Computed values

With r²SCAN+rVV10, we obtain for Ge2ZrTiO6 in I4mm a mean electron effective mass of 0.42 electron masses.

Calculations on rhombohedral GaAlN₂ in R3m with PET-MAD-S 1.6 (machine-learned potential) yield a lowest optical phonon at the zone centre (negative if imaginary) of 186.7 cm⁻¹.

With DFT-PBE, we obtain for orthorhombic PbHg₄S₅ in Imm2 (ε_biax = -1% in the (100) plane) a calculated band gap of 0.64 eV.

Calculations on tetragonal BaCaW₂O₈ in I-4 with DFT (r2SCAN) (remark: doubtful) yield a mean electron effective mass of 2.11 electron masses.

Calculations on monoclinic Sn₂Si₄C₃Ge₃ in Cm with DFT (r2SCAN) yield a volume of 17.1 Å³ per atom.

With DFT-PBEsol, we obtain for Cd6Se5Te in Cm (remark: doubtful: it includes the strain energy of another functional's geometry) a formation energy of -0.49 eV per atom.

Calculations on hexagonal TaNbC₂ in P-6 with DFT-PBE yield a formation energy of -0.13 eV per atom.

With GW (G₀W₀@PBE), we obtain for cubic perovskite PbSnO3 in Pm-3m (started as Pm-3m) a calculated smallest direct gap of 3.312 eV. Experiment gives PbSnO3 (Fd-3m) a band gap of 2.8 eV (powder, UV-vis diffuse reflectance).

Calculations on Sc2GaAlO6 in R3 with DFT-PBEsol yield a lowest optical phonon at the zone centre (negative if imaginary) of 180.4 cm⁻¹, a mean electronic relative permittivity of 4.402, a long-wavelength refractive index (mean over directions) of 2.098 and a birefringence (extraordinary less ordinary index) of -0.072.

With optB86b-vdW, we obtain for trigonal WMoS₂Se₂ in P3m1 (ε_biax = +0.75% in the (0001) plane) (remark: doubtful: it includes the strain energy of another functional's geometry) an energy relative to the unstrained cell of -1.511 meV/atom.

Calculations on trigonal Ga₂AsSb in P3m1 with hybrid DFT (HSE06) yield a calculated band gap of 0.00 eV. Measurements on GaAs0.5Sb0.5 (alloy, F-43m) find a band gap of 0.81 eV.

Calculations on monoclinic WCoNi₂Si₈ in P2/m with SevenNet-l3i5 (machine-learned potential) yield a shear modulus (Hill average) of 27.86 GPa, a Young's modulus (Hill average) of 78.51 GPa, a Poisson's ratio (Hill average) of 0.409, a longitudinal speed of sound in a polycrystal of 5.581 km/s, a transverse speed of sound in a polycrystal of 2.190 km/s and an elastic Debye temperature of 307.1 K.

Calculations on Ruddlesden-Popper Sr2ZrO4 in I4/mmm with rVV10 (remark: doubtful) yield a mean electron effective mass of 0.53 electron masses.

With PBE+U, we obtain for tetragonal K₅Mn₂FeO₆ in I-42d a formation energy of -1.65 eV per atom.

Calculations on cubic Cs₂AgGaF₆ in Fm-3m with hybrid DFT (HSE06) yield a calculated band gap of 4.73 eV.

With DFT-PBEsol, we obtain for monoclinic Ba₃Ru₂S₇ in C2/m (under 1 GPa pressure) a density of states within about 0.4 eV of the Fermi level of 0.688 states/eV per atom.

With DFT (r2SCAN), we obtain for trigonal Sn₂C₃Si₃ in P3m1 a volume of 17.4 Å³ per atom.

With DFT-PBEsol, we obtain for monoclinic Ta₃NiSi₄ in Pm (ε_biax = -3% in the (001) plane) a longest distance from Ni to its first shell of neighbours of 3.120 Å and a strain normal to the (001) plane of 5.736 %.

Calculations on AuCu3-type LuGa₃ with DFT-PBE yield a density of states within about 0.2 eV of the Fermi level of 0.381 states/eV per atom, a mean Fermi velocity of 8.024 10⁵ m/s, a Drude plasma energy (mean over directions) of 7.250 eV and a resistivity times mean free path, ρλ (mean over directions) of 9.169 10⁻¹⁶ Ω m².

With DFT-PBE, we obtain for orthorhombic Pb₂BiTaO₆ in Pmm2 (remark: doubtful: it includes the strain energy of another functional's geometry) a formation energy of -1.66 eV per atom.

Calculations on Cu2O in Pn-3m with PET-OMat-S (machine-learned potential) yield a lowest optical phonon at the zone centre (negative if imaginary) of 42.61 cm⁻¹.

Calculations on tetragonal Sr₂TiRuO₆ in P4/mmm (ε_biax = +2.4% in the (100) plane) with DFT-PBEsol (remark: doubtful) yield an energy relative to the unstrained cell of 12.08 meV/atom and a mean in-plane stress, positive in tension of 7.190 GPa.

Calculations on Sb in Fm-3m with DFT-PBE yield a density of 7.402 g/cm³, a mean distance to the nearest neighbour of 3.380 Å, a lattice constant a of 4.781 Å and a mean distance from the Sb site to its 12 nearest neighbours of 3.380 Å. In experiments on Sb (Fm-3m), a = 4.61 Å (diffraction). In experiments on Sb (grey, R-3m), the density is 6.68 g/cm³ (293 K).

With DFT-PBEsol, we obtain for anti-Th3P4-type La₄Bi₃ a density of states within about 0.4 eV of the Fermi level of 0.949 states/eV per atom.

Calculations on monoclinic Ga₆AlAs₆Sb in Cm (under 1 GPa pressure) with DFT (LDA) yield a volume of 23.0 Å³ per atom.

Calculations on hexagonal Co₃N with DFT-PBEsol yield a mean distance to the nearest neighbour of 1.848 Å, a lattice constant a of 4.464 Å, a lattice constant c of 4.276 Å and a mean distance from the Co site to its 2 nearest neighbours of 1.848 Å.

With DFT-PBE, we obtain for cubic InF₃ in Pm-3m (remark: without LO-TO splitting) a highest zone-center phonon frequency of 516 cm⁻¹.

With Stillinger-Weber (force field), we obtain for trigonal Hg₄Zn₄S₃Te₅ in P3m1 (+3.6% axial strain in the [1-100] direction) a volume of 27.4 Å³ per atom.

Calculations on trigonal In₂Ga₂N₃As in P3m1 with r²SCAN+D3(BJ) yield a lattice constant a of 3.220 Å, a lattice constant c of 14.35 Å, a density of 6.265 g/cm³, a mean distance to the nearest neighbour of 2.076 Å, a shortest distance from N to its first shell of neighbours of 1.941 Å and a longest distance from N to its first shell of neighbours of 2.168 Å.

With DFT-PBEsol, we obtain for ZnCd2WN4 in Pc (+0.75% biaxial strain in the (001) plane) a mean electron effective mass of 0.74 electron masses.

Calculations on orthorhombic Au₃CuSn₄ in Pmma (+3% axial strain in the [001] direction) with DFT (r2SCAN) yield a density of states within about 0.4 eV of the Fermi level of 0.346 states/eV per atom.

Calculations on rhombohedral ScInN₂ in R-3m (ε_biax = +1% in the (0001) plane) with DFT-PBE yield a volume of 12.5 Å³ per atom.